Formula; Symmetry; System; Functional; Atomic volume [Å³ per atom]; experimental value
thallium thiogallate; P-6m2, hexagonal; -; PBE+D3(BJ); 24.4; -
ZnNaO4; P2/m, monoclinic; uniaxial strain ∥ [010]: -0.75%; PET-OMat-S (machine-learned potential); 11.3; -
V5C2N3; R-3m, rhombohedral; under 8 GPa; DFT-PBEsol; 8.4; -
hafnium(IV) oxide; P42/nmc, tetragonal; -; DFT-PBE; 11.2; HfO2 (P21/c): volume 11.53 Å³/atom (diffraction)
PbSb; P-6m2, hexagonal; -; DFT-PBE; 29.8; -
NbKRb2O8; I-42m, tetragonal; -; MACE-MPA-0 (machine-learned potential); 17.3; -
ordered Ga0.5Al0.5N; P3m1, trigonal; under 7.5 GPa; DFT-PBEsol; 10.5; -
AlSc5N6; C2/m, monoclinic; -; DFT-r2SCAN; 11.0; -
SnMgAg2Y2; P3m1, trigonal; -; DFT (LDA); 22.4; -
HoMn2CSb; Cmcm; -; DFT-PBE; 16.2; -
KCuH3; I4/mcm; -1.2% uniaxial strain along [110]; DFT-PBEsol; 11.1; -
fcc cobalt metal; -; -; WC; 10.5; volume 11.13 Å³/atom (291 K, diffraction)